DFT results

Q: What does GGA-PBE give for Li2TaNbO6 (R-3) (+2.4% biaxial strain in the (0001) plane, other dimensions held)?
A: The theoretical lowest direct bandgap is 2.912 eV.

Q: What does HSE06@PBE give for Al6P5N (P31m, trigonal) (+1.2% biaxial strain parallel to (0001))?
A: The theoretical lowest direct bandgap is 2.387 eV.

Q: What does TASK give for Al3NO3 (R-3m, rhombohedral) (-1% strain applied along the [0001] axis)?
A: The theoretical lowest direct bandgap is 6.367 eV.

Task: estimate the PBE+D3(BJ) result for TiF2Br2 (Cmmm, orthorhombic) (-0.8% biaxial strain parallel to (010)).
Answer: theoretical lowest direct bandgap 0.630 eV

Task: estimate the r²SCANh result for Bi4AsO4I (C2/m, monoclinic) (+1.5% strain applied along the [001] axis).
Answer: theoretical lowest direct bandgap 1.059 eV

Q: What does GLLB-SC give for cubic SrTiO3 (Pm-3m) (at 2 GPa)?
A: The theoretical lowest direct bandgap is 4.263 eV.
As measured, SrTiO3 (cubic perovskite, Pm-3m) at ambient pressure has a smallest direct gap of 3.75 eV.

Q: What does HSE06 give for rock-salt CaO?
A: The theoretical lowest direct bandgap is 5.704 eV.
When CaO (Fm-3m) is measured, the smallest direct gap is 6.88 eV (NaCl type, single crystal, 2 K, direct gap at X point).

Task: estimate the HSE06 result for cubic AlP (+0.5% biaxial strain parallel to (110)).
Answer: theoretical lowest direct bandgap 4.113 eV
As measured, unstrained AlP (F-43m) has a smallest direct gap of 3.6 eV (298 K).

Q: What does HSE06 give for ScIn2GaN4 (P3m1, trigonal) (-1.2% biaxial strain parallel to (0001))?
A: The theoretical lowest direct bandgap is 1.847 eV.

Q: What does LDA give for GeZnO2 (P3m1)?
A: The theoretical lowest direct bandgap is 0.437 eV.

Q: What does r²SCAN give for Sc5GaN6 (P4/mmm, tetragonal) (using the Sc5InN6 cell parameters)?
A: The theoretical lowest direct bandgap is 0.568 eV.

Task: estimate the GGA-PBEsol result for CsAgO (Cmcm, orthorhombic).
Answer: theoretical lowest direct bandgap 1.436 eV

Task: estimate the GGA-PBEsol result for GeSi4C5 (R3m) (on the lattice of SnSi4C5).
Answer: theoretical lowest direct bandgap 3.235 eV

Task: estimate the WC result for cubic perovskite BiAlO3 (Pm-3m, cubic) (initial structure: R-3m).
Answer: theoretical lowest direct bandgap 1.873 eV

Q: What does GGA-PBE give for Ru2GeSi (P21, monoclinic) (-1.5% strain applied along the [010] axis) (remark: doubtful: the gap is so narrow that the bands may be crossed or inverted)?
A: The theoretical lowest direct bandgap is 0.247 eV.
In experiments on unstrained RuSi0.5Ge0.5 (alloy, P213), the band gap is 0.2 eV (electrical transport).

Task: estimate the PBE+D3(BJ) result for Cd2SeTe (R3m, rhombohedral) (-2% biaxial strain parallel to (0001)) (remark: doubtful: the gap is so narrow that the bands may be crossed or inverted).
Answer: theoretical lowest direct bandgap 0.106 eV

Task: estimate the GW (G₀W₀@PBE) result for In2SeS (P-6m2, hexagonal).
Answer: theoretical lowest direct bandgap 1.035 eV

Q: What does GW (G₀W₀@PBE) give for 2H-WTe2?
A: The theoretical lowest direct bandgap is 1.401 eV.

Task: estimate the non-SCC DFTB+LJ (tight binding) result for a 2D sheet of MoS2.
Answer: theoretical lowest direct bandgap 1.630 eV

Task: estimate the PBE0 result for tetragonal PbTiO3 (P4mm, tetragonal).
Answer: theoretical lowest direct bandgap 4.245 eV

Task: estimate the r²SCAN+rVV10 result for TiWO5 (Pm, monoclinic) (-2% biaxial strain parallel to (001)).
Answer: theoretical lowest direct bandgap 1.973 eV

Task: estimate the r²SCAN result for BaSrTe2O6 (Pm, monoclinic) (+3% biaxial strain parallel to (001)).
Answer: theoretical lowest direct bandgap 2.681 eV

Task: estimate the HSE06 result for InGaTe2 (P-3m1).
Answer: theoretical lowest direct bandgap 0.815 eV

Q: What does HSE06 give for TiO2 (P42/mnm, tetragonal) (using the SnO2 cell parameters)?
A: The theoretical lowest direct bandgap is 2.849 eV.
Experimentally, unstrained TiO2 (anatase, I41/amd) has a smallest direct gap of 3.5 eV.